Calculated properties

Q: What does LDA (VWN) give for Mg3ZnO4 (space group Pm-3m) (-3% biaxial strain in the (001) plane)?
A: The calculated lowest direct band-gap energy E_dir is 3.625 eV.

In the lab, MgSiO3 (R-3) shows a volume of 8.75 Å³/atom (diffraction).
Q: What does GGA-PBEsol give for magnesium metasilicate ilmenite?
A: The average volume per atom is 8.8 Å³ per atom.

Measurements on CInTi2 (P63/mmc) find a resistivity of 20 μΩ cm (300 K) and a resistivity of 20 μΩ cm (polycrystal, 295 K).
Task: estimate the r²SCAN result for CInTi2 MAX phase.
Answer: phonon resistivity ρ_ph perpendicular to c at T = 300 K 8.711 micro-ohm cm, phonon-limited resistivity along the c axis at 300 K 42.67 micro-ohm cm, EPC constant λ 0.136 and average distance an electron travels between collisions at 300 K 18.41 nm

Q: What does GGA-PBEsol give for Nowotny–Juza lithium zinc phosphide?
A: The calculated lowest direct band-gap energy E_dir is 1.642 eV.

In experiments on Mg2SiO4 (forsterite, Pnma), the optical gap is 7.5 eV (single crystal, onset of absorption, possibly excitonic, band gap may be higher, optical transmission).
Task: estimate the HSE06@PBE result for Mg2SiO4 (space group Fd-3m).
Answer: calculated band gap E_g 6.94 eV

Task: estimate the GGA-PBE result for AlCNbTi (space group No. 187).
Answer: formation energy per atom -0.70 eV atom⁻¹

Q: What does LDA (VWN) give for NaZnSb (space group P4/nmm)?
A: The DOS near E_F (about ±0.2 eV) is 0.117 states/eV per atom.

Task: estimate the GGA-PBEsol result for ZrHfN2 (space group P-6m2).
Answer: DOS near E_F (about ±0.2 eV) 0.259 states/eV per atom, shear modulus (VRH average) 162.6 GPa, isotropic Young's modulus in the Voigt–Reuss–Hill (VRH) scheme 406.7 GPa, elastic constant C11 523.8 GPa, elastic constant C12 151.1 GPa and elastic constant C13 134.3 GPa

Task: estimate the PET-MAD-S 1.6 (machine-learned potential) result for InN2Sc (space group No. 123).
Answer: elastic constant C44 134.3 GPa, ν_VRH 0.236, polycrystalline longitudinal elastic wave velocity v_l 7.462 km/s, v_t (polycrystal) 4.387 km/s and Debye temperature derived from elastic moduli 632.7 K

Q: What does LDA give for rock-salt SrTe (space group Fm-3m) (-1.2% biaxial strain in the (110) plane) (remark: doubtful)?
A: The m_e* is 0.29 mₑ.

In the lab, KF (Fm-3m) shows a Poisson's ratio of 0.274 (298 K), a longitudinal speed of sound of 4.651 km/s (rock salt, 298 K, Hill average of single-crystal constants, ultrasonic pulse), a transverse speed of sound of 2.587 km/s (298 K) and a Debye temperature of 336 K (calorimetric, low-temperature limit).
Task: estimate the GGA-PBEsol result for rocksalt potassium fluoride.
Answer: ν_VRH 0.274, polycrystalline longitudinal elastic wave velocity v_l 4.761 km/s, v_t (polycrystal) 2.659 km/s and Debye temperature derived from elastic moduli 333.2 K

Task: estimate the GGA-PBEsol result for AlCuNi (space group No. 44).
Answer: bulk modulus K 165 GPa

Q: What does rSCAN give for NbW (space group No. 221)?
A: The calculated band gap E_g is 0.00 eV.

Measurements on unstrained SiC (F-43m) find a volume of 10.35 Å³/atom (diffraction).
Task: estimate the GGA-PBEsol result for 3C-silicon carbide (space group No. 216) (+0.8% axial strain in the [110] direction).
Answer: average volume per atom 10.4 Å³ per atom

Experimentally, unstrained ZnS (F-43m) has a highest zone-centre phonon of 277.5 cm⁻¹ (16 K, Raman scattering).
Task: estimate the LDA result for zincblende zinc sulfide ((001) plane strained biaxially by +1.2%) (remark: without LO-TO splitting).
Answer: highest phonon wavenumber at q = 0 (without LO–TO splitting) 292 cm⁻¹

In experiments on VB2 (P6/mmm), the formation enthalpy is -203.9 kJ/mol (hexagonal).
Q: What does GGA-PBE give for AlB2-type VB2 (space group P6/mmm)?
A: The formation energy per atom is -0.74 eV atom⁻¹.